DFT results

crystal & symmetry & system & lab value & method & remark & calculated electronic band gap [eV] \\
\hline
Bi$_{2}$CsF$_{7}$ & Cmmm, no. 65 & under 7.5 GPa pressure & - & HSE06 & - & 4.94 \\
half-Heusler BiRhZr & - & +2% equibiaxial strain in (001) & - & RS-DDH & - & 1.07 \\
As$_{2}$Au$_{3}$H$_{3}$La$_{3}$Sb & R3, no. 146 & - & - & LDA & - & 0.46 \\
CaGa$_{2}$O$_{4}$ & Fd$\bar{3}$m, no. 227 & - & - & GGA-PBEsol & - & 2.78 \\
AuCl$_{2}$CuS$_{4}$ & C2, no. 5 & - & - & r2SCAN+D3(BJ) & - & 1.07 \\
AuPSSe & P1, no. 1 & - & - & HSE06+D3(BJ) & - & 1.01 \\
AlGaS$_{6}$Zn$_{3}$ & R3m, no. 160 & - & - & BEEF-vdW & - & 0.00 \\
ordered W$_{0.75}$Mo$_{0.25}$Se$_{2}$ & P$\bar{6}$m2, no. 187 & +1.2% equibiaxial strain in (0001) & - & PBE0 & - & 1.94 \\
LiCuGa2Se4 & I-42m & -0.5% uniaxial strain along [100] & - & AM05 & - & 0.57 \\
Ba2AuO2F & R-3m & - & - & HSE06 & - & 3.60 \\
MgCuVO4 & Cmcm & - & - & LDA & - & 1.27 \\
B4 MgSe & - & - & MgSe (zinc blende, F-43m): band gap 4.05 eV (300 K) & SOGGA11-X & - & 5.53 \\
Cu$_{2}$O$_{4}$Sr & Pmna, no. 53 & - & - & HSE06 & - & 2.30 \\
LiP$_{3}$Si$_{2}$ & Imm2, no. 44 & - & - & r²SCAN & - & 0.36 \\
La4Sb2S3 & P-3m1 & - & - & r2SCAN+rVV10 & - & 0.57 \\
F$_{4}$O$_{3}$SeY$_{4}$ & I4mm, no. 107 & - & - & HSE06 & - & 3.00 \\
antiperovskite OSnSr$_{3}$ & Pm$\bar{3}$m, no. 221 & - & - & HSE06 & - & 0.18 \\
As$_{2}$LaNiPd & I$\bar{4}$m2, no. 119 & - & - & HISS & - & 0.00 \\
Ge$_{2}$NiRuSr & I$\bar{4}$m2, no. 119 & +3% (001) biaxial strain, out-of-plane dimension fixed & - & r2SCAN+rVV10 & - & 0.00 \\
NaSe$_{2}$Tl & R$\bar{3}$m, no. 166 & - & - & BEEF-vdW & doubtful: the gap is so narrow that the bands may be crossed or inverted & 0.03 \\
Mn2AlB2 MAB phase & Cmmm & -2% uniaxial strain along [100] & unstrained Mn2AlB2 (Cmmm): band gap 0 eV (metallic, no gap) & HSE06 & - & 0.00 \\
Y2Ni2Te & P-6m2 & -1% biaxial strain in the (0001) plane & - & AM05 & - & 0.00 \\
Ag$_{2}$PS$_{3}$ & Imm2, no. 44 & with the lattice vectors of Ag$_{2}$AsS$_{3}$ & - & GGA-PBEsol & - & 0.00 \\
Co$_{3}$FeMn$_{4}$ & Im$\bar{3}$m, no. 229 & - & - & PBEsol+DMFT & - & 0.00 \\